DFT results

formula; space group; case; method; remark; result; experiment
cubic Pt3Al; -; manganese on the platinum site, substitution level 1/24; r²SCAN; -; "lattice constant a 3.889 Å; mean distance from the doped site to its 12 nearest neighbours 2.740 Å; change in volume per atom -0.034 %"; -
Ti3Te2Se2; Pm, monoclinic; bromine on the selenium site (site 2 of 4), 12.5% Br doping; r²SCAN; -; "lattice constant a 10.18 Å; lattice constant b 3.685 Å; lattice constant c 10.25 Å; mean distance from the doped site to its 4 nearest neighbours 2.744 Å; change in volume per atom 0.581 %"; -
Ti2Sn; P63/mmc, hexagonal; palladium on the tin site, 25% Pd doping; r²SCAN; -; "lattice constant a 4.703 Å; lattice constant c 5.559 Å; mean distance from the doped site to its 11 nearest neighbours 2.890 Å; change in volume per atom -2.236 %"; -
L12 NbRh3; -; palladium on the rhodium site, 8.33% Pd doping; r²SCAN; -; "lattice constant a 3.875 Å; mean distance from the doped site to its 12 nearest neighbours 2.754 Å; change in volume per atom 0.459 %"; -
SiSe; Cmc21, orthorhombic; -; r²SCAN+D3(BJ); -; "lattice constant a 3.503 Å; lattice constant b 14.03 Å; lattice constant c 3.962 Å; density 3.652 g/cm³; mean distance to the nearest neighbour 2.298 Å; mean spacing of the layers 7.015 Å"; -
stannite Cu2ZnGeS4; I-42m, tetragonal; tin on the sulfur site, 6.25% Sn doping; r²SCAN; -; "lattice constant a 5.312 Å; lattice constant c 10.76 Å; mean distance from the doped site to its 4 nearest neighbours 2.581 Å; change in volume per atom 2.475 %"; -
CdCo2F6; P-31m, trigonal; gallium on the cobalt site, substitution level 1/6; r²SCAN; -; "lattice constant a 5.257 Å; lattice constant c 4.795 Å; mean distance from the doped site to its 6 nearest neighbours 1.898 Å; change in volume per atom 0.300 %"; -
PdNi7GeSi7; Pm, monoclinic; -; r²SCAN; -; "lattice constant a 5.687 Å; lattice constant b 3.347 Å; lattice constant c 10.47 Å"; -
LaYPd4Al2; P-6m2; -; r²SCAN; -; "lattice constant a 4.389 Å; lattice constant c 9.459 Å"; -
HfZrAuAg; P4mm, tetragonal; -; r²SCAN; -; "lattice constant a 3.485 Å; lattice constant c 6.459 Å; density 12.16 g/cm³; mean distance to the nearest neighbour 2.887 Å; shortest distance between two atoms 2.858 Å"; -
Zr2NbPt9; P4/mmm, tetragonal; iron on the platinum site (site 2 of 4), substitution level 1/18; r²SCAN; -; "lattice constant a 3.994 Å; lattice constant c 11.95 Å; mean distance from the doped site to its 12 nearest neighbours 2.784 Å; change in volume per atom -1.140 %"; -
Tl2PdFBr3; Amm2, orthorhombic; sulfur on the bromine site (site 1 of 2), substitution level 1/12; r²SCAN+rVV10; -; "lattice constant a 4.017 Å; lattice constant b 8.723 Å; lattice constant c 10.96 Å; mean distance from the doped site to its nearest neighbour 2.192 Å; change in volume per atom -2.372 %"; -
Ge13Si3; Cm, monoclinic; -; PBEsol; -; "lattice constant a 6.892 Å; lattice constant b 3.979 Å; lattice constant c 26.02 Å"; -
SiGe; Fmmm, orthorhombic; -; HSE06; -; "lattice constant a 3.921 Å; lattice constant b 9.503 Å; lattice constant c 9.729 Å; density 3.691 g/cm³; mean distance to the nearest neighbour 2.393 Å; shortest distance between two atoms other than H 2.358 Å"; -
NiAgCu2; P4/mmm, tetragonal; aluminum on the nickel site, substitution level 1/8; r²SCAN; -; "lattice constant a 2.697 Å; lattice constant c 7.002 Å; mean distance from the doped site to its 12 nearest neighbours 2.557 Å; change in volume per atom 0.916 %"; -
Y8Te; P-62m; -; r²SCAN; -; "lattice constant a 9.282 Å; lattice constant c 3.868 Å"; -
Pb8STe7; P-1, triclinic; tin on the lead site (site 2 of 4), substitution level 1/16; r²SCAN; doubtful: the cells may differ in a second way, such as a distortion that only some of them made, so their differences needn't come from the stated change; "lattice constant a 4.580 Å; lattice constant b 7.912 Å; lattice constant c 15.80 Å; mean distance from the doped site to its 6 nearest neighbours 3.203 Å; change in volume per atom 0.254 %"; -
n = 2 Ruddlesden–Popper Sr3Ti2O7; -; rubidium on the strontium site (12-fold site), substitution level 1/6; r²SCAN; -; "lattice constant a 3.934 Å; lattice constant c 20.41 Å; mean distance from the doped site to its 12 nearest neighbours 2.822 Å; change in volume per atom 1.459 %"; -
AgAlO2; P63/mmc, hexagonal; lead on the aluminum site, substitution level 1/8; r²SCAN; -; "lattice constant a 2.951 Å; lattice constant c 12.45 Å; mean distance from the doped site to its 6 nearest neighbours 2.152 Å; change in volume per atom 6.747 %"; -
KCr3S5; C2/m; -; r²SCAN; not the ground state; "lattice constant a 19.39 Å; lattice constant b 3.523 Å; lattice constant c 12.20 Å"; -
trigonal Ge4Sb2Te7; -; bismuth on the tellurium site (site 4 of 4), substitution level 1/28; r²SCAN+rVV10; -; "lattice constant a 4.219 Å; lattice constant c 72.74 Å; mean distance from the doped site to its 6 nearest neighbours 2.944 Å; change in volume per atom -0.322 %"; -
CaGeO3 perovskite; Pnma, orthorhombic; copper on the calcium site, substitution level 1/8; r²SCAN; -; "lattice constant a 5.283 Å; lattice constant b 7.419 Å; lattice constant c 5.238 Å; mean distance from the doped site to its 8 nearest neighbours 2.482 Å; change in volume per atom -0.879 %"; -
InGa6AlP8; P1, triclinic; -; r²SCAN; -; "lattice constant a 3.878 Å; lattice constant b 6.840 Å; lattice constant c 13.46 Å"; -
Mn3GeC; I4/mcm; -; PBEsol; doubtful; "lattice constant a 5.188 Å; lattice constant c 7.898 Å"; a = 5.38, c = 8.068 Å (diffraction)